formula; space group; system; functional; V/N [Å3/atom]; measured
C8H18N4O6; P21/c; at 2 GPa; r²SCAN+D3(BJ); 7.3; C8H18N4O6 (P21/c) at ambient pressure: volume = 8.67 Å³/atom (100 K, diffraction)
Al7P2N3Sb2; No. 8; -; DFT (r2SCAN); 17.0; -
Sc4ZrS; No. 15; at p = 0.5 GPa; DFT (PBEsol); 21.9; -
RbTlSc2S4; No. 187; -; HSEsol; 23.0; -
Mo3Co3Cu; No. 160; at p = 8 GPa; DFT (PBEsol); 12.4; -
Ru2CoPt4Cu; P4/mmm; -; DFT (PBEsol); 13.7; -
Pb6SSe3Te2; No. 156; -; PET-OMAD-S (machine-learned potential); 29.5; -
Hf2Ir2Co2GaAl; No. 115; -; DFT (PBEsol); 14.5; -
Re4Mn9Co; No. 194; -; DFT (PBE); 14.4; -
enargite Cu3AsS4; -; -; PET-OMAD-S (machine-learned potential); 17.7; volume = 18.37 Å³/atom (diffraction)
Hf2InGe; No. 123; -; PET-OMat-S (machine-learned potential); 20.2; -
MgHfRh4Zn2; No. 107; -; DFT (PBEsol); 14.3; -
Hf4InGaC2; No. 166; -; DFT (PBEsol); 16.5; -
Ag2In3Bi; No. 42; -; BEEF-vdW; 25.8; -
Al4Co5; No. 139; -; MACE-MPA-0 (machine-learned potential); 11.8; -
AgFeSnSe4; No. 74; -; DFT (PBEsol); 22.0; -
Cr3SiP; No. 63; -; DFT (PBEsol); 12.8; -
C10H9NO2; No. 4; at p = 4 GPa; rVV10; 8.0; C10H9NO2 (P21) at ambient pressure: volume = 9.85 Å³/atom (294 K, diffraction)
Ag12Al5In; P-62m; -; GAM; 17.8; -
In4PAsSb2; No. 39; at p = 2 GPa; GAM; 31.7; -
ZnSe; No. 186; -; DFT (r2SCAN); 22.8; ZnSe (F-43m): volume = 22.55 Å³/atom (diffraction)
MgZrTe2; No. 194; at p = 1 GPa; DFT (PBEsol); 24.2; -
PbGe4SiN8; I-4; -; DFT (PBEsol); 12.0; -
Al5N3PAs; No. 44; (010) in-plane biaxial strain of +1%; PET-OMat-S (machine-learned potential); 14.5; -
FeMnPtAu5; No. 25; -; DFT (r2SCAN); 16.4; -
MgGeZnSe3; P3m1; at 1 GPa; SevenNet-0 (machine-learned potential); 21.0; -
CaZn; No. 62; -; r²SCAN+D4; 26.0; -
L12 HfPt3; -; -; rev-vdW-DF2; 16.1; HfPt3 (P63/mmc): volume = 15.83 Å³/atom (diffraction)
ThCr2Si2-type BaCu2S2; -; -; DFT (r2SCAN); 19.1; BaCu2S2 (Pnma): volume = 19.67 Å³/atom (diffraction)
Cs2Sr2PAs; P4mm; -2.25% biaxial strain in the (001) plane; PET-OMAD-S (machine-learned potential); 37.5; -
Ti3MoAl2; No. 123; at p = 2 GPa; PET-MAD-S 1.6 (machine-learned potential); 15.8; -
Ta2In; No. 139; -; hybrid DFT (HSE06); 19.2; -